DFT results

[GGA-PBEsol] lead monotelluride (P63/mmc): volume = 34.0 Å³ per atom [experimental value: PbTe (Fm-3m): volume 33.36 Å³/atom (120 K, diffraction)]
[GGA-PBEsol] Pb2AcNaS4 (Cmme): volume = 26.0 Å³ per atom